Simulation summary

We ran r²SCAN on rhombohedral Mg₂SnHg₂Te₅ in R3m, #160 and found that its lattice constant a is 4.303 Å, its lattice constant c is 53.12 Å, its density is 7.056 g/cm³ and its mean distance to the nearest neighbour is 2.994 Å. When SnGePb6 in Pmm2 (at 1.5 GPa) is calculated with r²SCAN, the lattice constant a is 4.675 Å, the lattice constant b is 4.696 Å, the lattice constant c is 13.48 Å, the density is 8.047 g/cm³, the mean distance to the nearest neighbour is 2.854 Å and the shortest distance from Pb to its first shell of neighbours is 2.767 Å. When tetragonal Zr₅WZn₂ in I4/mmm, #139 (-1% biaxial strain in the (110) plane) is calculated with r²SCAN, the lattice constant a is 4.900 Å, the lattice constant c is 12.99 Å, the density is 8.209 g/cm³, the mean distance to the nearest neighbour is 2.930 Å, the shortest distance from Zn to its first shell of neighbours is 2.922 Å and the longest distance from Zn to its first shell of neighbours is 3.513 Å. When PtPd2In in P4/mmm is calculated with r²SCAN, the lattice constant a is 4.038 Å, the lattice constant c is 3.952 Å, the density is 13.47 g/cm³ and the mean distance to the nearest neighbour is 2.825 Å. We ran r2SCAN+D3(BJ) on monoclinic HfTaSnSe₆ in Cm, #8 (at 1.5 GPa) and found that its lattice constant a is 13.66 Å, its lattice constant b is 3.653 Å, its lattice constant c is 8.827 Å, its density is 7.388 g/cm³, its mean distance to the nearest neighbour is 2.615 Å and its shortest distance from Ta to its first shell of neighbours is 2.564 Å. When Ga7NP3As3 in R3m is calculated with r²SCAN, the lattice constant a is 3.842 Å, the lattice constant c is 65.78 Å, the density is 4.856 g/cm³, the mean distance to the nearest neighbour is 2.299 Å, the shortest distance from P to its first shell of neighbours is 2.351 Å and the longest distance from P to its first shell of neighbours is 2.359 Å. We ran r²SCAN on tetragonal HfVSb in I4/mmm, #139 (+0.5% biaxial strain in the (110) plane) and found that its lattice constant a is 4.051 Å, its lattice constant c is 14.13 Å, its density is 10.06 g/cm³, its mean distance to the nearest neighbour is 2.805 Å, its shortest distance from Sb to its first shell of neighbours is 2.771 Å and its longest distance from Sb to its first shell of neighbours is 2.939 Å. We ran r²SCAN on rhombohedral Zr₂Mo₂CrC₅ in R3m, #160 (-2% uniaxial strain along [0001]) and found that its lattice constant a is 3.183 Å, its lattice constant c is 37.34 Å, its density is 7.397 g/cm³, its mean distance to the nearest neighbour is 2.192 Å, its shortest distance from C to its first shell of neighbours is 2.122 Å and its longest distance from C to its first shell of neighbours is 2.309 Å. We ran r²SCAN on InScPt2Ga2 in P-3m1 and found that its lattice constant a is 4.390 Å, its lattice constant c is 6.251 Å, its density is 10.97 g/cm³, its mean distance to the nearest neighbour is 2.673 Å, its shortest distance from Pt to its first shell of neighbours is 2.539 Å and its longest distance from Pt to its first shell of neighbours is 3.378 Å. When orthorhombic CV₂ (+2% uniaxial strain along [100]) is calculated with r²SCAN, the lattice constant a is 4.605 Å, the lattice constant b is 5.692 Å, the lattice constant c is 5.002 Å, the density is 5.770 g/cm³, the mean distance to the nearest neighbour is 2.007 Å and the shortest distance from V to its first shell of neighbours is 2.007 Å. Experiment gives CV2 (Pbcn) a = 4.567, b = 5.744, c = 5.026 Å (diffraction, on the paper's own axes). Experiment gives unstrained CV2 (hexagonal close-packed, P63/mmc) a density of 5.665 g/cm³. When tetragonal Sr₂Zn₄GeSi₃ in P4̄m2, #115 (-1% biaxial strain in the (001) plane) is calculated with r²SCAN, the lattice constant a is 4.258 Å, the lattice constant c is 10.54 Å, the density is 5.155 g/cm³, the mean distance to the nearest neighbour is 2.649 Å, the shortest distance from Ge to its first shell of neighbours is 2.565 Å and the longest distance from Ge to its first shell of neighbours is 2.565 Å. We ran r2SCAN+D3(BJ) on monoclinic C₁₄H₁₀N₂ in P2₁/c, #14 and found that its lattice constant a is 10.60 Å, its lattice constant b is 5.497 Å, its lattice constant c is 8.103 Å, its density is 1.471 g/cm³, its mean distance to the nearest neighbour is 1.141 Å and its β of the conventional cell is 99.43 °. In experiments on it, a = 10.756, b = 5.601, c = 8.329 Å (single crystal, 296 K, single-crystal X-ray diffraction, on the paper's own axes). We ran HSE06 on tetragonal Cs₂GeCl₅Br in I4mm, #107 (-1.5% uniaxial strain along [001]) and found that its lattice constant a is 7.555 Å, its lattice constant c is 10.32 Å, its density is 3.358 g/cm³, its mean distance to the nearest neighbour is 2.640 Å, its shortest distance from Cl to its first shell of neighbours is 2.291 Å and its longest distance from Cl to its first shell of neighbours is 2.309 Å. When tetragonal PbHgZnTe₃ in I4mm, #107 (at 1 GPa) is calculated with r²SCAN, the lattice constant a is 4.350 Å, the lattice constant c is 18.08 Å, the density is 8.307 g/cm³, the mean distance to the nearest neighbour is 2.910 Å, the shortest distance from Te to its first shell of neighbours is 2.764 Å and the longest distance from Te to its first shell of neighbours is 3.227 Å. We ran r²SCAN on VP in I41md and found that its lattice constant a is 3.155 Å, its lattice constant c is 10.60 Å, its density is 5.160 g/cm³ and its mean distance to the nearest neighbour is 2.376 Å. Experiment gives VP (hexagonal, P63/mmc) a density of 4.7 g/cm³. We ran PBEsol on orthorhombic BaFePtP₂ in F222, #22 (-1.5% uniaxial strain along [110]) and found that its lattice constant a is 5.566 Å, its lattice constant b is 5.479 Å, its lattice constant c is 12.37 Å, its density is 7.929 g/cm³, its mean distance to the nearest neighbour is 2.513 Å and its shortest distance from Ba to its first shell of neighbours is 3.305 Å. We ran HSE06+D3 on trigonal Al₆Se₅S in P3m1, #156 (at 2 GPa) and found that its lattice constant a is 3.662 Å, its lattice constant c is 23.79 Å, its density is 3.538 g/cm³, its mean distance to the nearest neighbour is 2.400 Å, its shortest distance from Al to its first shell of neighbours is 2.329 Å and its longest distance from Al to its first shell of neighbours is 2.554 Å. We ran r²SCAN on hexagonal Ti₂GeN in P6₃/mmc, #194 and found that its lattice constant a is 3.029 Å, its lattice constant c is 12.87 Å, its density is 5.922 g/cm³ and its mean distance to the nearest neighbour is 2.248 Å. We ran r2SCAN+rVV10 on triclinic PdS₂Br₆ in P1̄, #2 (at 2 GPa) and found that its lattice constant a is 3.963 Å, its lattice constant b is 7.305 Å, its lattice constant c is 8.455 Å, its density is 4.674 g/cm³, its mean distance to the nearest neighbour is 2.272 Å and its shortest distance from S to its first shell of neighbours is 2.192 Å. We ran HSE06+D3 on monoclinic C₁₀H₈I₂N₂Pt in C2/c, #15 and found that its lattice constant a is 17.51 Å, its lattice constant b is 9.847 Å, its lattice constant c is 7.654 Å, its density is 3.293 g/cm³, its mean distance to the nearest neighbour is 1.301 Å and its β of the conventional cell is 112.4 °. We ran r²SCAN on rhombohedral Rh₂Pd₃ in R3̄m, #166 (at 4 GPa) and found that its lattice constant a is 2.724 Å, its lattice constant c is 33.21 Å, its density is 12.26 g/cm³, its mean distance to the nearest neighbour is 2.680 Å, its shortest distance from Rh to its first shell of neighbours is 2.620 Å and its longest distance from Rh to its first shell of neighbours is 2.724 Å. We ran r²SCAN on monoclinic ordered Ti₀.₅Zr₀.₅O₂ in C2/m, #12 (-3% uniaxial strain along [001]) and found that its lattice constant a is 12.73 Å, its lattice constant b is 3.887 Å, its lattice constant c is 6.611 Å, its density is 4.255 g/cm³, its mean distance to the nearest neighbour is 1.912 Å and its shortest distance from Ti to its first shell of neighbours is 1.818 Å. Experiment gives unstrained Ti0.5Zr0.5O2 (orthorhombic, Pbcn) a density of 5.15 g/cm³ (theoretical density from unit cell). When triclinic FeGe₂F₆ in P1̄, #2 (-1% biaxial strain in the (001) plane) is calculated with r2SCAN+rVV10, the lattice constant a is 4.967 Å, the lattice constant b is 4.993 Å, the lattice constant c is 5.809 Å, the density is 3.947 g/cm³, the mean distance to the nearest neighbour is 1.887 Å and the shortest distance from Fe to its first shell of neighbours is 2.025 Å. When orthorhombic ZrNbSiGe in Pmmm, #47 (-0.5% biaxial strain in the (100) plane) is calculated with r²SCAN, the lattice constant a is 3.779 Å, the lattice constant b is 3.805 Å, the lattice constant c is 4.829 Å, the density is 6.812 g/cm³, the mean distance to the nearest neighbour is 2.681 Å and the shortest distance from Si to its first shell of neighbours is 2.681 Å. When trigonal InGa₇Te₃Se₅ in P3m1, #156 (+3% biaxial strain in the (0001) plane) is calculated with HSE06+D3, the lattice constant a is 4.025 Å, the lattice constant c is 32.97 Å, the density is 4.957 g/cm³, the mean distance to the nearest neighbour is 2.543 Å, the shortest distance from Se to its first shell of neighbours is 2.540 Å and the longest distance from Se to its first shell of neighbours is 2.547 Å. We ran r2SCAN+D3(BJ) on triclinic Hf₄ZrTiS₂Se₁₀ in P1, #1 (+3% biaxial strain in the (001) plane) and found that its lattice constant a is 7.363 Å, its lattice constant b is 7.636 Å, its lattice constant c is 9.575 Å, its density is 6.213 g/cm³, its mean distance to the nearest neighbour is 2.592 Å and its shortest distance from Zr to its first shell of neighbours is 2.660 Å. When tetragonal Fe₅Co₂Pd in I4̄m2, #119 (+1.5% biaxial strain in the (001) plane) is calculated with PBEsol, the lattice constant a is 4.055 Å, the lattice constant c is 11.48 Å, the density is 8.863 g/cm³, the mean distance to the nearest neighbour is 2.455 Å, the shortest distance from Pd to its first shell of neighbours is 2.516 Å and the longest distance from Pd to its first shell of neighbours is 2.873 Å. We ran PBEsol on tetragonal GdCoPb₅ in P4/mmm, #123 (-1% biaxial strain in the (001) plane) and found that its lattice constant a is 4.690 Å, its lattice constant c is 8.004 Å, its density is 11.81 g/cm³, its mean distance to the nearest neighbour is 2.955 Å, its shortest distance from Gd to its first shell of neighbours is 3.316 Å and its longest distance from Gd to its first shell of neighbours is 3.394 Å. When monoclinic AgSn₂Se₃ in C2/m, #12 (Immm order) is calculated with r²SCAN, the lattice constant a is 7.086 Å, the lattice constant b is 12.33 Å, the lattice constant c is 4.128 Å, the density is 6.593 g/cm³ and the mean distance to the nearest neighbour is 2.880 Å. When trigonal Ta₂Mo₃C₂N₃ in P3m1, #156 is calculated with r²SCAN, the lattice constant a is 2.926 Å, the lattice constant c is 14.23 Å, the density is 11.26 g/cm³ and the mean distance to the nearest neighbour is 2.187 Å. We ran r²SCAN on trigonal ordered Si₀.₅Ge₀.₁₂₅Sn₀.₃₇₅ in P3m1, #156 (-1.6% biaxial strain in the (0001) plane) and found that its lattice constant a is 4.099 Å, its lattice constant c is 13.75 Å, its density is 4.489 g/cm³, its mean distance to the nearest neighbour is 2.486 Å, its shortest distance from Ge to its first shell of neighbours is 2.480 Å and its longest distance from Ge to its first shell of neighbours is 2.665 Å. When tetragonal LuScCu₂O₂Se₂ in P4mm, #99 (at 20 GPa) is calculated with HSE06, the lattice constant a is 3.617 Å, the lattice constant c is 8.099 Å, the density is 8.414 g/cm³, the mean distance to the nearest neighbour is 2.239 Å, the shortest distance from Lu to its first shell of neighbours is 2.147 Å and the longest distance from Lu to its first shell of neighbours is 2.147 Å.